{"formula": "LaTiF7", "sg": "P21/c, #14", "xc": "r2SCAN", "average volume per atom [A^3/atom]": 15.5}
{"formula": "Mg5Pd6Cu", "sg": "Immm, #71", "xc": "r2SCAN", "average volume per atom [A^3/atom]": 15.2}
{"formula": "MgPtCm2O6", "sg": "P21/c, #14", "xc": "r2SCAN", "average volume per atom [A^3/atom]": 12.1}
{"formula": "TiTa3W4", "sg": "Immm", "xc": "r2SCAN", "average volume per atom [A^3/atom]": 16.6}
{"formula": "C7H3Cl2NO4", "sg": "P-1, #2", "xc": "r2SCAN+rVV10", "average volume per atom [A^3/atom]": 12.3, "experimental value": "volume = 13.21 Å³/atom (295 K, diffraction)"}
{"formula": "InCr5Se8", "sg": "F-43m, #216", "xc": "r2SCAN", "average volume per atom [A^3/atom]": 22.2}
{"formula": "K2U2VSe6", "sg": "C2/m", "xc": "r2SCAN+rVV10", "average volume per atom [A^3/atom]": 29.5}
{"formula": "Dion–Jacobson CsLaTa2O7", "xc": "r2SCAN", "average volume per atom [A^3/atom]": 15.8}